Simulation summary

According to DFT-PBE, B2 AlRu in Pm-3m has a mass density of 7.853 g/cm³, a mean NN distance of 2.601 Å, an a-axis length of 3.003 Å and an average Al-site bond length (8 nearest neighbors) of 2.601 Å. Experimentally, it has a density of 7.95 g/cm³ (B2) and a = 2.992 Å (quoted from Fleischer et al.).